Computed values

[HSE] KGeSb (space group P3m1): calculated band gap = 0.51 eV
[GGA-PBEsol] Ba2IrH5 (space group I4mm) (remark: without LO-TO splitting): top optical phonon = 1915 cm-1
[HSE] fluorite-type strontium chloride, +2.4% biaxial strain in the (111) plane: calculated smallest direct gap = 6.718 eV; vs measured: unstrained SrCl2 (Fm-3m): band gap = 7.5 eV (Cl K and L2)
[DD-r2SCANH] BeZn3S4 (space group P-43m): calculated smallest direct gap = 4.520 eV